B20 cobalt monosilicide [P2$_{1}$3] by DFT-PBEsol => bulk modulus K 242 GPa; vs experimental value: bulk modulus = 207 GPa
intermetallic NbSn$_{2}$ [Fddd], -0.5% strain applied along the [010] axis by DFT (LDA) => a-axis length 5.612 Å, b lattice parameter 9.683 Å, c lattice constant 18.93 Å, D$_{calc}$ 8.532 g/cm^3, ⟨d$_{NN}$⟩ 2.843 Å, smallest first-neighbour distance of niobium 2.799 Å; vs experimental value: NbSn2 (Fddd): a = 5.626, b = 9.874, c = 19.116 Å (diffraction, on the paper's own axes); unstrained NbSn2 (Fddd): density = 8.08 g/cm³
AlC$_{3}$InN$_{6}$ [R3c], same cell size and shape as InGaC$_{3}$N$_{6}$ by DFT-r2SCAN => calculated bandgap 2.77 eV
lanthanum hexaboride (LaB$_{6}$) [Pm$\bar{3}$m], at a pressure of 6 GPa by DFT-r2SCAN => average DOS within approximately ±0.2 eV of the Fermi level 0.118 states/eV per atom
In4AlN5 [R3m] by SevenNet-l3i5 (machine-learned potential) => arithmetic mean of the Voigt and Reuss shear moduli 53.23 GPa, aggregate Young's modulus Y (VRH) 141.1 GPa, second-order elastic constant C$_{11}$ 221.7 GPa, second-order elastic constant C$_{12}$ 97.33 GPa, second-order elastic constant C$_{13}$ 81.01 GPa, second-order elastic constant C$_{33}$ 253.0 GPa
PbSnO3 [Pm-3m], on the lattice of PbTiO3 by BLYP (remark: without LO-TO splitting) => top zone-centre optical mode 801 cm⁻¹
AsGaInN [P3m1] by DFT (LDA) => average volume per atom 18.6 Å3/atom
HfCoSi [F-43m] by DFT-PBE => calculated bandgap 0.00 eV